r2SCAN meta-GGA run on Mg-Fe-Ir compound MgFeIr (P4/nmm, No. 129) (remark: the magnetic order is undecided) finished: magnetic moment = 1.16 μB/atom
HSE06 hybrid DFT run on Mg2GaSbN4 (Pmn21, No. 31) (remark: with spin-orbit coupling) finished: energy above competing phases = 33 meV/atom
r²SCAN+rVV10 run on Sc3GeSe2 (C2/m) finished: shear modulus = 58 GPa, Young's modulus = 141 GPa
r2SCAN meta-GGA run on Ca-Ni-Sn compound CaNi2Sn (Pmma, No. 51) finished: density = 6.30 g/cm³, energy above competing phases = 44 meV/atom, cohesive energy = 3.98 eV/atom, states at Fermi level = 0.77 per eV per atom
r2SCAN meta-GGA run on Mn-Ni-Ga compound MnNi3Ga (C2/c, No. 15) finished: largest atomic moment = 3.51 μB, magnetisation = 0.00 T, size of the spin polarisation at Fermi level = 0.00 %, lead of parallel spins over the best other order = -7 meV per magnetic atom
r²SCAN+rVV10 run on SnSb2Te4 (R-3m, No. 166), spin-unpolarized finished: density = 6.37 g/cm³, cohesive energy = 2.90 eV/atom [measured: SnSb2Te4 (trigonal, R-3m): density = 6.493 g/cm³ (calculated from lattice parameters)]
r²SCAN+U+rVV10 run on Mg2GeO4 (Fd-3m, No. 227) finished: volume = 9.9 Å³/atom [measured: volume = 10.01 Å³/atom (diffraction)]
r2SCAN meta-GGA run on PdZr23N12 (Pmm2), no spin finished: states at Fermi level = 0.487 per eV per atom
G0W0 from r²SCAN run on tetragonal BeSO4, start: r²SCAN finished: least direct gap by G0W0 from r2SCAN = 11.17 eV, excess of the least direct gap over the band gap by G0W0 from r2SCAN = 0.09 eV
r²SCAN+rVV10 run on Pd-Au-Ga compound Pd2AuGa (I4/mmm, No. 139) finished: magnetic moment = 0.00 μB/atom
HSE06 hybrid DFT run on platinum tungsten oxide (Pt17WO36) (P-3m1, No. 164) finished: calculated band gap = 0.83 eV
HSE06 with spin-orbit coupling where it matters, averaged at 300 K, over all directions run on chalcopyrite CdSnP2 (I-42d, No. 122) finished: mean hole mass in HSE06 = 0.43 mₑ
r²SCAN+U ΔSCF, scaled to measurement run on Li2SrSiS4 (I-42m, No. 121) finished: estimated energy of Ce³⁺'s lowest 4f-5d absorption = 3.22 eV
DFT (PBEsol) run on (20-21)-oriented Hf2GeN surface (P63/mmc, No. 194) finished: surface energy = 1.78 J/m2
HSE06 hybrid DFT run on yttrium indium aluminum oxide (YIn17Al6O36) (P1, No. 1) finished: calculated band gap = 3.43 eV
r2SCAN meta-GGA run on Bi2Ge2O7 (C2/m, No. 12) finished: volume = 14.8 Å³/atom
RPBE run on Er-Mn-Sn compound ErMn6Sn6 (P6/mmm, No. 191), (10-13) surface plane finished: work function = 4.34 eV
RPBE run on titanium rhenium boride (Ti2ReB2) (P4/mbm, No. 127), (201) surface plane finished: adsorption energy of O by RPBE = -1.944 eV
HSE06, as a correction to r²SCAN+rVV10 run on (100)-oriented orthorhombic perovskite SrPbO3 surface (remark: about 1.3 eV less on a face of like energy) finished: ionisation energy by HSE06 = 7.18 eV, electron affinity by HSE06 at the most stable face = 5.75 eV
r2SCAN meta-GGA run on Zr-Rh-Ga compound Zr3Rh4Ga8 (Fm-3m, No. 225), (210) surface plane finished: surface energy = 1.56 J/m2
r2SCAN meta-GGA run on LaCoGe (P4/nmm), (001) surface, no spin finished: work function = 2.14 eV
r2SCAN meta-GGA run on yttrium zirconium osmium nitride (Y7Zr8OsN16) (P-1, No. 2) finished: density = 7.12 g/cm³, cohesive energy = 6.75 eV/atom, states at Fermi level = 0.312 per eV per atom
r2SCAN meta-GGA run on niobium phosphide (NbP) (I41md, No. 109) finished: formation energy = -1.11 eV/atom
RPBE run on palladium phosphide (Pd6P) (P21/c, No. 14), (010) surface plane finished: adsorption energy of H by RPBE = -0.384 eV, adsorption energy of CO by RPBE = -1.30 eV, adsorption energy of H less that of CO by RPBE = 0.92 eV